DFT results

## ordered Zn₀.₂Cd₀.₈Se in I-4
PET-OMAD-S (machine-learned potential) results
volume: 27 Å³ per atom

## Au3 Ca1 Ni2 in P6/mmm
SevenNet-0 (machine-learned potential) results
volume: 18 Å³ per atom

## Ag7 Ga1 in Fmmm
r2SCAN results
volume: 17 Å³ per atom

## ordered W₀.₅Mo₀.₅IrCo₂ in Amm2
MACE-MPA-0 (machine-learned potential) results
volume: 13 Å³ per atom

## Ag2 Pt6 Zn1 in Fmmm, +2.4% biaxial strain in the (001) plane
PET-OMAD-S (machine-learned potential) results
volume: 15 Å³ per atom

## Ge1 O3 Zr1 in Pm-3m
r2SCAN results
volume: 14 Å³ per atom

## Al2 C6 Hf1 Ta6 in Immm
PBEsol results
volume: 13 Å³ per atom

## Cd1 I2 O2 Sr2 in C2/m
rVV10 results
volume: 26 Å³ per atom

## As2 In7 P5 in I-4m2
PET-OMAD-S (machine-learned potential) results
volume: 26 Å³ per atom

## HfZrSnS6 in R-3
rev-vdW-DF2 results
volume: 23 Å³ per atom

## Ca1 Cu4 Mg1 Sb4 Sr2 in C2/m
PET-OMat-S (machine-learned potential) results
volume: 24 Å³ per atom

## TaAg3 in P-6m2
PBEsol results
volume: 17 Å³ per atom

## Ir5 Mn1 V4 in P4/mmm
TPSS results
remark: doubtful
volume: 14 Å³ per atom

## Al4 C1 N2 S1 in I-42m
SevenNet-l3i5 (machine-learned potential) results
volume: 13 Å³ per atom

## Ga1 Ti3 in I4/mmm, +3% biaxial strain in the (001) plane
r2SCAN results
volume: 17 Å³ per atom
observed: unstrained Ga1 Ti3 (P63/mmc): volume = 16.54 Å³/atom (diffraction)

## Ag1 V7 in Im-3m
BEEF-vdW results
volume: 14 Å³ per atom